Computed values

Crystal & Space group & System & Method & Calculated E_gap [eV] & observed \\
\hline
alpha-Na₂MoO₄ & - & - & PBEsol & 4.43 & optical gap = 4.57 eV (absorption edge from [F(R)hv]^2 plot, UV-Vis diffuse reflectance) \\
RuRh & R-3m & (11-20) surface, 5.3 Å film & PW91 & 0.00 & - \\
Mg₃S₂Te & No. 157 & - & HSE06@PBE & 3.11 & - \\
WMoSe4 & Pmma & sheet, 4 layers & HSE06@PBE & 1.36 & Mo0.5W0.5Se2 (monolayer, P63/mmc): optical gap = 1.57 eV (monolayer, 300 K, photoluminescence) \\
MgZnO₂ & No. 115 & - & GW (G₀W₀@PBEsol) & 3.57 & MgZnO2 (alloy, P63mc): band gap = 4.5 eV (film) \\
tetragonal SrTiO3 & I4/mcm & - & HSE03 & 3.03 & band gap = 3.25 eV (perovskite, single crystal, 8 K, time-gated photoluminescence) \\
CaAg (001) & No. 63 & 9.4 Å thick & PBE & 0.00 & - \\
zinc-blende GaAs & F-43m & (110) surface, 16.0 Å film & AM05 & 0.94 & bulk GaAs (cubic, F-43m): band gap = 1.4 eV (298 K) \\
chalcopyrite InGaP₂ (110) & No. 122 & 8.0 Å thick & PBE & 1.32 & bulk Ga0.5In0.5P (alloy, F-43m): band gap = 1.9 eV (298 K, direct, disordered, lattice-matched to GaAs, spectroscopic ellipsometry) \\
BNbO₄ (110) & No. 141 & 8.9 Å thick & PBE0@PBE & 5.37 & - \\
lautite (CuAsS) & No. 62 & (100) surface plane, 5.6 Å thick & PBE+D3 & 0.37 & - \\
alpha-CdSO₄ (100) & - & 16.4 Å thick & PBE+D3(BJ) & 2.71 & - \\
MgHg4Te5 & I-4m2 & (100) surface, 4.6 Å film & PBE & 1.75 & - \\
GaF3 & Pm-3m & - & PBE & 3.99 & GaF3 (R-3c): band gap = 9.8 eV \\
InGaAl₂N₄ (11-20) & No. 156 & 6.5 Å thick & HSE06@PBE & 2.51 & - \\
RuCoNiAl₆ & No. 156 & - & PBEsol & 0.00 & - \\
wurtzite CdS & P63mc & (11-20) surface, 8.2 Å film & HSE06@PBE & 2.80 & bulk CdS (P63mc): band gap = 2.4 eV (295 K) \\
double perovskite Sr₂AlTaO₆ & - & - & GW (G₀W₀@PBE) & 5.35 & - \\
InGa₂Al₃N₆ & No. 8 & - & PBEsol & 1.90 & - \\
CeTiS₂ (11-20) & No. 166 & 3.7 Å thick & PBEsol & 0.00 & - \\
BP & R-3m & (11-20) surface, 4.8 Å film & PBEsol & 0.00 & bulk BP (sphalerite): band gap = 2.1 eV (298 K, approximate) \\
LiZn & - & (111) film, about 11 Å thick, with Au for the outermost Li & LDA & 0.00 & - \\
HfTiGeSi3 & - & (100) film, about 9 Å thick (on the ordered crystal's own axes), with Pd for the outermost Ge & r2SCAN & 0.00 & - \\
2H-PbI₂ & - & 2D form, thickness 1 layer & LDA & 2.42 & bulk PbI2 (P-3m1): band gap = 2.55 eV \\
ZrTi2TaVN5 & Imm2 & - & PBE & 0.00 & - \\
scheelite-type ZrGeO₄ & - & - & PBEsol & 3.83 & - \\
TiN (001) & - & 10.5 Å thick & PBEsol & 0.00 & bulk TiN (rock-salt (B1), Fm-3m): band gap = 0 eV (a metal, no gap) \\
LiPd (11-20) & No. 187 & 6.9 Å thick & LDA (VWN) & 0.00 & - \\
CdSn₅O₆ & No. 6 & 2D form, thickness 1 layer & PBE+D3(BJ) & 1.57 & - \\
Sr₂PbAl₃Ge₃H₃ & No. 146 & - & r2SCAN & 0.76 & - \\
Pb₂SO & - & 2D form & RPBE & 1.39 & - \\
BiCl3 & Pm-3m & - & HSE06@PBE & 1.70 & - \\